PBE gives the (100) surface of TiCuAl4 in P4/nmm, #129 (8.1 Å thick film) a density of states within about 0.2 eV of the Fermi level of 0.517 states/eV per atom. PBEsol predicts that MnP-type nickel germanide has a volume of 13.1 Å³/atom. When NiGe (Pnma) is measured, the volume is 13.40 Å³/atom (diffraction). PET-OMat-S+D3(BJ) (machine-learned potential) predicts that a neutral vacancy on the S sublattice in bismuth sulfide iodide in Pnma, #62 (24 atoms per supercell, pure elements as reference) (remark: doubtful: it relaxed to a cell whose proportions differ from the given one's by over 8%) has a formation energy of 1.67 eV. LDA gives the (111) surface of fluorite-type cobalt disilicide in Fm-3m, #225 (15.3 Å thick film) a work function of 5.29 eV. In experiments on CoSi2 (Fm-3m), the work function is 4.55 eV (polycrystal). r²SCAN gives a neutral O vacancy (5-fold site) in K3TaO8 in I-42m (24-atom cell, from the pure elements) a formation energy of -0.09 eV. LDA gives the (11-20) surface of ordered AlP0.5As0.5 in R3m, #160 (9.9 Å thick film) an electron affinity of 4.71 eV. PBE+D3(BJ) gives a two-dimensional structure of HfSnS2Se2 in Pm, #6 (number of layers: 2) (remark: doubtful) a work function of 6.00 eV. MACE-MPA-0 (machine-learned potential) gives Ga3PAsSb in P3m1, #156 a lowest optical phonon at the zone centre (negative if imaginary) of 45.37 cm⁻¹. PBEsol predicts that the (100) surface of HfSnS4 in P2_1, #4 (18.6 Å thick film) has a surface energy of 0.55 J/m2. PBEsol gives a neutral In antisite on the Al site in ordered In0.5Al0.5P0.5Sb0.5 in P3m1, #156 (calculated in a cell of 36 atoms) a calculated gap between filled and empty levels of 0.000 eV. PBEsol predicts that the (001) surface of Ti2CrSi6 in C222, #21 (6.4 Å thick film) (remark: doubtful) has a density of states within about 0.2 eV of the Fermi level of 0.891 states/eV per atom. PBEsol gives the (100) surface of orthorhombic MgSiN2 in Pna21 (5.3 Å film) a surface energy of 1.88 J/m2. optB88-vdW gives the (100) surface of rutile molybdenum dioxide in P4_2/mnm, #136 (9.3 Å thick film) (remark: doubtful: the run may have ended in a false, metastable or unconverged electronic or spin state) a net magnetic moment of 0.36 μB/atom. revPBE gives a (101)-oriented film of titanium dihydride (~8 Å thick) a density of states within about 0.2 eV of the Fermi level of 0.510 states/eV per atom. PBEsol gives Ga substituting for Al (next to 8 Al, 2 Nb and 2 Ta) in TaNbAl6 in C2/m (1 in 18) a lattice constant a of 9.372 Å, a lattice constant b of 3.827 Å, a lattice constant c of 7.656 Å, a mean distance from the doped site to its 12 nearest neighbours of 2.818 Å and a change in volume per atom of 0.010 %. PBEsol gives CdAuP3 in C2/m (remark: doubtful: the cell and its end members may not have kept one structure) an energy of mixing from Au2P3 and Cd2P3 in the C2/m structure of -33.86 meV/atom. vdW-DF-C09 gives TaTi3Si4 in Pmmm a density of states within about 0.4 eV of the Fermi level of 0.577 states/eV per atom. PBE predicts that a neutral vacancy on the N sublattice (next to 6 Ti) in Ti2NbMoN4 in P3m1, #156 (32 atoms per supercell, pure elements as reference) has a formation energy of 3.32 eV. PBE+D3(BJ) gives a two-dimensional structure of tungsten telluride in Pmn2_1, #31 (number of layers: 2) a cleavage energy of 0.59 J/m2. LDA gives a neutral Fe-on-P antisite in Li2Fe2PAs in Cmm2 (under +1% of biaxial strain in the (110) plane, 24-atom cell, from the pure elements) (remark: doubtful: it includes the strain energy of another functional's geometry) a formation energy of 4.55 eV. LDA predicts that a two-dimensional structure of MoSTe in R3m, #160 (number of layers: 4) (remark: doubtful) has a work function of 6.11 eV. PBE gives N on the O site in ordered BaZr0.5Ti0.5O3 in Fm-3m, #225 (with 16.7% nitrogen) a lattice constant a of 8.319 Å, a mean distance from the doped site to its 2 nearest neighbours of 2.126 Å and a change in volume per atom of 2.115 %. r²SCAN gives a neutral Ta vacancy in Ba2AlTaO6 in P4/mmm (40-atom cell) a net spin moment of the cell of 5 μB and a largest spin moment on one atom of 0.556 μB. PBEsol predicts that the (100) surface of PbSn4Se5 in I4/mmm, #139 (8.5 Å thick film) has a surface energy of 0.33 J/m2.